Computed values

Crystal; Space group; Case; Functional; Remark; Result; experimental value
LaAgOSe; P4/nmm; -; HSE06; -; "theoretical lowest direct band-gap energy E_dir 2.163 eV; reciprocal of the direction-averaged inverse hole effective mass 0.523 m₀; Hill shear modulus 36.23 GPa; aggregate Young's modulus Y (VRH) 92.97 GPa; elastic modulus C11 143.2 GPa; elastic modulus C12 51.02 GPa"; -
Cs2PbZn2Se4; C2/m; on the lattice of Cs2PbZn2S4; HSE06; -; theoretical lowest direct band-gap energy E_dir 2.155 eV; -
Sr3SSe2; P-3m1; at 2 GPa; M05; -; theoretical lowest direct band-gap energy E_dir 4.833 eV; -
LaLuCo2Si2; Imma; -1.2% uniaxial strain along [100]; r²SCAN+rVV10+SOC; doubtful: the gap is so narrow that the bands may be crossed or inverted; theoretical lowest direct band-gap energy E_dir 0.035 eV; -
CsRbLi2S2; P4mm; -; HSE06; -; theoretical lowest direct band-gap energy E_dir 3.732 eV; -
Sr4SnGeO8; C2/m; -; RS-DDH; -; theoretical lowest direct band-gap energy E_dir 5.455 eV; -
CaSiO3; Cmcm; -; r²SCANh; -; theoretical lowest direct band-gap energy E_dir 5.377 eV; -
LaLu3N2Se2F2; Cm; -; DD-r²SCANH+SOC; -; theoretical lowest direct band-gap energy E_dir 3.264 eV; -
InAl3PSb3; R3m; -3% uniaxial strain along [11-20]; LDA; -; theoretical lowest direct band-gap energy E_dir 0.202 eV; -
zinc blende aluminum monophosphide; F-43m; -; HISS; -; theoretical lowest direct band-gap energy E_dir 4.747 eV; smallest direct gap 3.63 eV (zincblende, 4 K, optical)
3R-tungsten(IV) sulfide; -; +1.5% biaxial strain in the (0001) plane; LDA; -; theoretical lowest direct band-gap energy E_dir 1.756 eV; unstrained WS2 (3R, R3m): smallest direct gap 2.06 eV (77 K, A exciton transition energy, exciton binding not added)
Ca6Ge2O; Fm-3m; -; r²SCANh; -; theoretical lowest direct band-gap energy E_dir 1.010 eV; -
InB3N4; Cm; -0.5% biaxial strain in the (001) plane; HSE06; -; theoretical lowest direct band-gap energy E_dir 1.798 eV; -
Pb7CdTe8; Pmmm; -; r²SCAN+rVV10; -; theoretical lowest direct band-gap energy E_dir 0.978 eV; -
CsRbCaCl4; I4mm; -1.2% biaxial strain in the (001) plane; TASK; -; theoretical lowest direct band-gap energy E_dir 7.473 eV; -
Ag2PdS2; Cmc21; on the lattice of Na2PdS2; HSEsol; -; theoretical lowest direct band-gap energy E_dir 1.464 eV; -
ScSbSeTe2; C2/m; -; HLE17; -; theoretical lowest direct band-gap energy E_dir 1.192 eV; -
TiP2O6F2; P-3m1; -1.5% biaxial strain in the (0001) plane; rVV10; -; theoretical lowest direct band-gap energy E_dir 2.365 eV; -
InGa2AlAs4; P-42m; -; mTASK; -; theoretical lowest direct band-gap energy E_dir 1.586 eV; -
LiAgGa2S4; I-42m; +1.2% biaxial strain in the (001) plane; GW (G0W0@r²SCAN); -; theoretical lowest direct band-gap energy E_dir 2.837 eV; -
SnSi7; Pmm2; on the lattice of GeSi7; GW (G0W0@HSE06); -; theoretical lowest direct band-gap energy E_dir 0.964 eV; -
TaMnCoAl; F-43m; at 3 GPa; GW (G0W0@HSE06); -; theoretical lowest direct band-gap energy E_dir 0.805 eV; -
Zr2SnS5Se; P3m1; at 1 GPa; HSE06+D3(BJ); -; theoretical lowest direct band-gap energy E_dir 1.826 eV; -
MgZnSSe; Pmm2; at 0.5 GPa; DD-r²SCANH; -; theoretical lowest direct band-gap energy E_dir 3.807 eV; -
InGaAlN3; P3m1; at 5 GPa; r²SCANh; -; theoretical lowest direct band-gap energy E_dir 1.957 eV; -
MgCaTe2; P4/mmm; -; HISS; -; "theoretical lowest direct band-gap energy E_dir 1.803 eV; reciprocal of the direction-averaged inverse hole effective mass 0.299 m₀; Hill shear modulus 28.62 GPa; aggregate Young's modulus Y (VRH) 70.72 GPa; elastic modulus C11 81.83 GPa; elastic modulus C12 30.65 GPa"; -
aluminium nitride; R3m; at 5 GPa; r²SCAN0; -; theoretical lowest direct band-gap energy E_dir 6.977 eV; AlN (F-43m): smallest direct gap 5.93 eV (film, spectroscopic ellipsometry)
CaAlSnH; P3m1; -; DSH; -; theoretical lowest direct band-gap energy E_dir 1.577 eV; -
rutile-type magnesium dihydride; -; -; SCAN; -; theoretical lowest direct band-gap energy E_dir 5.255 eV; -
KBaP; F-43m; -; HSE06; -; "theoretical lowest direct band-gap energy E_dir 2.034 eV; Hill shear modulus 13.02 GPa; aggregate Young's modulus Y (VRH) 33.61 GPa; elastic modulus C11 51.71 GPa; elastic modulus C12 14.21 GPa; elastic modulus C44 10.17 GPa"; -
Zn6Te5S; Cm; +2% biaxial strain in the (001) plane, other dimensions held; r²SCAN+D3(BJ)+SOC; -; theoretical lowest direct band-gap energy E_dir 0.802 eV; -
MgHgZn2Se4; R3m; on the lattice of MgHgZn2S4; HSE06; -; theoretical lowest direct band-gap energy E_dir 1.685 eV; -